LDA run on 1T-CrS₂ finished: net magnetic moment = 0.68 μB/atom
PBEsol run on CuAg₂Co (No. 123) finished: net magnetic moment = 0.43 μB/atom
rev-vdW-DF2 run on MnTiTe₄ (No. 164) finished: net magnetic moment = 0.44 μB/atom
r2SCAN+rVV10 run on SnZrVS6 (P3m1) finished: net magnetic moment = 0.11 μB/atom
GAM run on Ir₄AgPt₂Ru (No. 166), at the lattice parameters of RuPt₂AgCu₄ finished: net magnetic moment = 0.47 μB/atom
mBEEF run on RhMgF₆ (No. 147) finished: net magnetic moment = 0.08 μB/atom
r2SCAN0 run on IrSeSO8 (Cm) finished: net magnetic moment = 0.09 μB/atom
PBEsol run on Cu2Sb-type MnAlGe (P4/nmm), -2.25% biaxial strain in the (001) plane finished: net magnetic moment = 0.63 μB/atom; vs measured: unstrained MnAlGe (Cu2Sb type, P4/nmm): saturation moment per atom 0.567 μB (spontaneous moment)
r²SCAN run on PdNi₂Pt₄Fe (No. 6), at the lattice parameters of FeCo₄Ni₂Pd finished: net magnetic moment = 0.72 μB/atom
r²SCAN run on HfMnRhNi (F-43m) finished: net magnetic moment = 1.23 μB/atom
mBEEF run on VHfO₄ (No. 12), (001) biaxial strain, ε = +2.4% finished: net magnetic moment = 0.17 μB/atom
GAM run on Cd₄CuMnSc₂ (No. 38) finished: net magnetic moment = 0.42 μB/atom
PBEsol run on TaCr₂MgO₆ (No. 146), at the lattice parameters of MgV₂TaO₆ finished: net magnetic moment = 0.51 μB/atom
r²SCAN run on TaFePb₂O₆ (No. 25), +2% [001] uniaxial strain (remark: not the ground state) finished: net magnetic moment = 0.50 μB/atom
r²SCAN run on RhFeNi2O6 (R3), R3 order with 75% unlike pairs (remark: doubtful: two programs disagree under PBEsol) finished: net magnetic moment = 0.70 μB/atom
PBEsol run on In₄Co₆SnAu (No. 156) finished: net magnetic moment = 0.52 μB/atom
r²SCAN run on Ir₅Fe₂Si (No. 55) (remark: not the ground state) finished: net magnetic moment = 1.13 μB/atom
PBEsol run on Ni₇Pt₅ (No. 3) finished: net magnetic moment = 0.51 μB/atom
r²SCAN run on CoFeSi (No. 62), under 5 GPa finished: net magnetic moment = 1.09 μB/atom
HISS run on MoLi₂Na₂O₄ (No. 12) finished: net magnetic moment = 0.22 μB/atom
r2SCAN+D3(BJ) run on CuMgLi₂F₆ (No. 123) finished: net magnetic moment = 0.10 μB/atom
PBEsol+SOC run on Cu₂USi₂ (No. 129) finished: net magnetic moment = 0.36 μB/atom; vs measured: Cu2USi2 (I4/mmm): saturation moment per atom 0.35 μB (single crystal, 2 K, magnetisation)
N12-SX run on WMnMg₂O₆ (No. 14), magnetic ordering: ferromagnetic finished: net magnetic moment = 0.50 μB/atom
LDA+U run on Cr₂Se₂ClI (No. 25), +3% equibiaxial strain in (001), other strain components zero finished: net magnetic moment = 1.01 μB/atom